At the DFT (r2SCAN) level, YAu3O3 [C2/m, No. 12] shows an energy of formation of -1.40 eV per atom.
At the hybrid DFT (HSE06) level, LiBe4H5(BH4)4 [P-4, No. 81] shows a calculated least direct gap of 6.45 eV, a density of 0.53 g/cm³ and an energy above competing phases of 6 meV/atom.
At the DFT (r2SCAN) level, Ta11Au2C9 [R3m, No. 160] shows a volume of 12.5 Å³ per atom.
At the r2SCANh level, PbTa4O11 [P2/c, No. 13] shows an energy of formation of -2.91 eV per atom.
At the r2SCAN+U+rVV10 level, BiTiSiO5 [P-1] shows a volume of 13.6 Å³ per atom.
At the r2SCAN+rVV10 level, GeWTe3 [P-1, No. 2] shows a volume of 27.6 Å³ per atom.
According to DFT (r2SCAN), luzonite (Cu3AsS4) has a volume of 18.1 Å³ per atom. In experiments on Cu3AsS4 (Pmn21), the volume is 18.27 Å³/atom (diffraction).
At the DFT (r2SCAN) level, Y4N2Se2S [C2/m, No. 12] shows a density of 4.75 g/cm³, an energy above competing phases of -13 meV/atom and a cohesive energy of 5.95 eV/atom.